DFT results

DFT-LDA run on InBN2 [Cm], +1% uniaxial strain along [010] finished: computed E_gap = 0.20 eV
GLLB-SC run on elpasolite Cs2LiYCl6 [Fm-3m], -1% uniaxial strain along [110] finished: computed E_gap = 8.41 eV; vs observed: unstrained Cs2LiYCl6 (Fm-3m): band gap = 7.5 eV (estimate from optical spectroscopy)
DFT (PBEsol) run on La2ScAlO6 [P-6m2] (remark: without LO-TO splitting) finished: top zone-centre optical mode = 857 cm⁻¹
PET-OMat-S (machine-learned potential) run on MgCdZn3Te5 [R3m] finished: volume = 31.9 Å³ per atom
DFT (PBEsol) run on BaCoSO [Cmcm], +1.5% uniaxial strain along [010] finished: density of electronic states g(E) within roughly 0.2 eV on either side of the Fermi level = 0.641 states/eV per atom, maximum local spin moment = 2.200 μB, ΔE vs. the undeformed cell = 0.859 meV/atom, longitudinal stress in uniaxial tension (+) or compression (−) = 1.021 GPa; vs observed: unstrained BaCoSO (orthorhombic, BaZnSO type, Cmcm): ordered moment = 2.75 μB (for Co, neutron powder diffraction)
r2SCAN+D3(BJ) run on MoTe4Br [P-1], at 2 GPa finished: volume = 28.3 Å³ per atom
DFT (PBE) run on calcium titanium ruthenium oxide (Ca2TiRuO6) [I4/m] finished: calculated density = 4.657 g/cm^3, ⟨d_NN⟩ = 2.058 angstrom, length of lattice vector a = 5.430 angstrom, cell parameter along the c axis = 7.861 angstrom, average of the 12 shortest interatomic distances from the Ca site = 2.750 angstrom
DFT (PBE) run on lutetium scandium germanide (Lu2Sc2Ge3) [P-6m2], at 6 GPa finished: density of electronic states g(E) within roughly 0.2 eV on either side of the Fermi level = 0.777 states/eV per atom
DFT (PBE) run on indium selenide (InSe) [Pnnm], on the lattice of InS finished: computed E_gap = 0.85 eV; vs observed: unstrained InSe (γ, R3m): band gap = 1.29 eV
DFT (PBEsol) run on Cd3ZnS3Se [P3m1] finished: calculated density = 4.990 g/cm^3, ⟨d_NN⟩ = 2.478 angstrom, length of lattice vector a = 4.064 angstrom, cell parameter along the c axis = 13.44 angstrom, average of the 4 shortest interatomic distances from the Zn site = 2.432 angstrom
DFT (PBE) run on GeSiN2O [P21] finished: total (electronic + ionic) dielectric constant = 6.9
MACE-MPA-0 (machine-learned potential) run on SbGaSe2Te, 2D slab, -0.5% biaxial strain in its plane finished: ΔE vs. the undeformed cell = 0.332 meV/atom, mean in-plane stress (σ_xx + σ_yy)/2 (negative in compression) = -0.394 N/m
DFT (PBE) run on Ti3Si3N8 [Pm] finished: calculated density = 3.271 g/cm^3, ⟨d_NN⟩ = 1.792 angstrom, length of lattice vector a = 7.966 angstrom, lattice constant b = 3.056 angstrom, cell parameter along the c axis = 8.082 angstrom, β (conventional cell) = 118.7 deg
r2SCAN meta-GGA run on tungsten oxide (WO3) [P-421m] finished: ΔE_f = -2.31 eV/atom; vs observed: WO3 (P21/c): formation enthalpy = -195.7 kcal/mol (298 K)
MACE-MPA-0 (machine-learned potential) run on ordered Ba0.5Ca0.5HfO3 [P4/mmm] finished: lowest Γ-point phonon frequency excluding acoustic modes (imaginary reported as negative) = -132.1 cm⁻¹
DFT (PBE) run on intermetallic NiCu3 [Pmmm] finished: calculated density = 8.936 g/cm^3, ⟨d_NN⟩ = 2.523 angstrom, length of lattice vector a = 2.551 angstrom, lattice constant b = 3.561 angstrom, cell parameter along the c axis = 5.100 angstrom, average of the 12 shortest interatomic distances from the Ni site = 2.533 angstrom
DFT (PBE) run on tetragonal Sr2MgMoO6, +1.2% uniaxial strain along [100] finished: computed minimum direct band gap = 2.315 eV; vs observed: unstrained Sr2MgMoO6 (I4/m): band gap = 2.7 eV (powder, diffuse reflectance)
r2SCAN meta-GGA run on hafnium tantalum selenide (HfTaSe4), 2D slab finished: density of electronic states g(E) within roughly 0.2 eV on either side of the Fermi level = 0.355 states/eV per atom
DFT (PBE) run on ordered Mg0.2Zn0.8O [Cm], -2.4% biaxial strain in the (100) plane finished: computed E_gap = 1.05 eV; vs observed: Mg0.2Zn0.8O (alloy, wurtzite, P63mc): optical gap = 3.75 eV (film, 300 K, nominal composition, Mg fraction 0.1725 by EDX, Tauc plot of absorption)
DFT (PBEsol) run on sodium bismuth oxide (NaBiO2) [P63/mmc], on the lattice of AgBiO2 finished: computed minimum direct band gap = 1.711 eV
DFT-LDA run on TiNiAl2 [I4/mmm] (remark: doubtful: it includes the strain energy of another functional's geometry) finished: ΔE_f = -0.32 eV/atom
DFT-LDA run on Ga2AsSb [P3m1] (remark: doubtful: it includes the strain energy of another functional's geometry) finished: ΔE_f = -0.17 eV/atom
RPBE run on ordered WReS2.5Se1.5 [P3m1] finished: computed E_gap = 0.00 eV
DFT (PBE) run on hafnium tin oxide (HfSnO4) [P-3m1], at 2 GPa finished: orientationally averaged effective hole mass (harmonic average) = 1.672 mₑ
vdW-DF-C09 run on Cd4ZnTe5 [Imm2], -1% biaxial strain in the (001) plane finished: computed E_gap = 0.73 eV; vs observed: unstrained Cd4ZnTe5 (alloy, F-43m): band gap = 1.57 eV (300 K, optical transmission cut-on)
DFT (PBEsol) run on ordered MgS0.5Se0.5 [P-4m2], +0.8% uniaxial strain along [001] finished: length of lattice vector a = 4.084 angstrom, cell parameter along the c axis = 5.828 angstrom, calculated density = 2.726 g/cm^3, ⟨d_NN⟩ = 2.487 angstrom, minimum distance from Se to its nearest neighbors = 2.554 angstrom, longest Se–neighbour distance in the first coordination sphere = 2.554 angstrom
DFT-LDA run on TiNiGeSi [Pmn21], +6.75% shear strain between [001] and [100] finished: density of electronic states g(E) within roughly 0.2 eV on either side of the Fermi level = 0.330 states/eV per atom
PET-OMAD-S (machine-learned potential) run on tetragonal HfO2, +0.75% biaxial strain in the (001) plane (remark: without LO-TO splitting) finished: top zone-centre optical mode = 639 cm⁻¹; vs observed: unstrained HfO2 (monoclinic, P21/c): highest zone-centre phonon = 774 cm⁻¹ (highest Raman-active mode, Raman spectroscopy)
DFT (PBE) run on intermetallic NiCu4Zn5 [P4/mmm], -1.6% biaxial strain in the (001) plane finished: ε_zz (z normal to the (001) plane) = 3.105 %
PET-MAD-S 1.6 (machine-learned potential) run on sodium calcium zinc fluoride (Na2CaZnF6) [P4/mmm] (remark: without LO-TO splitting) finished: top zone-centre optical mode = 561 cm⁻¹
DFT (PBE) run on ordered FeTa2S2.5Se2.5 [Cm], no spin (remark: doubtful: it includes the strain energy of another functional's geometry) finished: energy relative to the ferromagnetically initialized state = 31.96 meV per Fe atom
DFT (PBEsol) run on rhombohedral LaFeO3 finished: maximum local spin moment = 3.918 μB; vs observed: LaFeO3 (Pnma): ordered moment = 4.4 μB (for Fe, 110 K, neutron powder diffraction)